cubic Hg3PO4Cl (space group P2_13) by DFT-PBE -> mean atomic volume 15.9 Å³/atom [experiment: volume = 15.83 Å³/atom (diffraction)]
wurtzite MgSe (space group P63mc) by DFT-PBEsol -> mean atomic volume 26.1 Å³/atom
monoclinic ZnMnSb2O7 (space group C2), under uniaxial strain of +1.6% in the [010] direction by DFT (LDA) -> mean atomic volume 13.7 Å³/atom
Cd3ZnTe4 (space group P-43m) by DFT-PBEsol -> mean atomic volume 32.5 Å³/atom
orthorhombic TaAlLi4O6 (space group Amm2), (100) in-plane biaxial strain of -3% by DFT-PBEsol -> mean atomic volume 10.1 Å³/atom
monoclinic ordered W0.25Mo0.75 (space group P2/m) by rVV10 -> mean atomic volume 16.2 Å³/atom
Ga3AlS6 (space group R3) by MACE-MPA-0 (machine-learned potential) -> mean atomic volume 18.5 Å³/atom
BaCaTiO4 (space group I4mm) by DFT (r2SCAN) -> mean atomic volume 14.1 Å³/atom
orthorhombic V3HfO8 (space group Pmmm), (001) in-plane biaxial strain of +1.5% by DFT-PBEsol -> mean atomic volume 10.8 Å³/atom
monoclinic SnHfTe2Se2 (space group C2), under uniaxial strain of +0.75% in the [100] direction by DFT (r2SCAN) -> mean atomic volume 37.0 Å³/atom
HfZrO4 (space group P-4m2), +3% biaxial strain in the (100) plane by MACE-MPA-0 (machine-learned potential) -> mean atomic volume 11.9 Å³/atom
cubic CoTa (space group Pm-3m) by PET-OMat-S (machine-learned potential) (remark: not the ground state) -> mean atomic volume 14.6 Å³/atom
trigonal ordered Na0.5Li2.5As (space group P3m1) by DFT-PBEsol -> mean atomic volume 17.5 Å³/atom
tetragonal RuHfPb2O6 (space group P4/mmm) by DFT-PBEsol -> mean atomic volume 13.0 Å³/atom
hexagonal MoSnS4 (space group P-6m2) by PET-MAD-S 1.6+D3(BJ) (machine-learned potential) -> mean atomic volume 20.1 Å³/atom
monoclinic ordered Hf0.5Ti0.5NbN2 (space group P2/m) by DFT-PBE -> mean atomic volume 10.7 Å³/atom
orthorhombic Ge3S2Se (space group Immm) by DFT-PBE -> mean atomic volume 21.1 Å³/atom
HgZn7Te8 (space group Pm), +1.5% biaxial strain in the (010) plane by PET-OMat-S+D3(BJ) (machine-learned potential) -> mean atomic volume 29.5 Å³/atom
tetragonal NbSi2C3 (space group I-4m2), under uniaxial strain of -3% in the [001] direction by PET-OMat-S (machine-learned potential) -> mean atomic volume 11.7 Å³/atom
rhombohedral InAg (space group R-3m) by DFT-PBE -> mean atomic volume 21.4 Å³/atom
rhombohedral gallium antimonide (space group R-3m), under an applied pressure of 2 GPa by DFT (r2SCAN) -> mean atomic volume 22.9 Å³/atom
L10 InMg by PET-OMat-S (machine-learned potential) (remark: doubtful: it relaxed to a cell whose proportions differ from the given one's by over 8%) -> mean atomic volume 23.5 Å³/atom [experiment: volume = 23.03 Å³/atom (diffraction)]
rhombohedral ZrBi2PbO6 (space group R3), R3 atomic arrangement with 20% mixed pairs by SevenNet-0+D3(BJ) (machine-learned potential) -> mean atomic volume 15.9 Å³/atom
Ge5Si3 (space group P3m1) by PET-OMat-S (machine-learned potential) -> mean atomic volume 22.4 Å³/atom
tetragonal chromium mononitride (space group I4/mmm) by DFT-PBEsol -> mean atomic volume 8.4 Å³/atom [experiment: CrN (Fm-3m): volume = 8.92 Å³/atom (diffraction)]
trigonal ordered Na0.75Li0.25S (space group P-3m1), (0001) in-plane biaxial strain of +1.2% by DFT (LDA) -> mean atomic volume 19.6 Å³/atom
cubic ordered AcZn0.5Hg0.5 (space group Fm-3m) by DFT (LDA) -> mean atomic volume 28.9 Å³/atom
rhombohedral Al4NiCoRu2 (space group R-3m), under uniaxial strain of +2.4% in the [0001] direction by DFT-PBE -> mean atomic volume 12.9 Å³/atom
monoclinic aluminium niobate (space group P2_1/c) by PW91 -> mean atomic volume 9.6 Å³/atom
orthorhombic Mo3TiS4Se4 (space group Pmm2), (010) in-plane biaxial strain of +1% by r2SCAN+rVV10 -> mean atomic volume 19.9 Å³/atom
trigonal ordered Ge0.25Si0.75 (space group P3m1), (0001) in-plane biaxial strain of -3% by DFT (LDA) -> mean atomic volume 19.3 Å³/atom
tetragonal yttrium niobate (space group P-4m2), under an applied pressure of 10 GPa by SCAN -> mean atomic volume 11.0 Å³/atom [experiment: YNbO4 (C2/c) at ambient pressure: volume = 12.22 Å³/atom (diffraction)]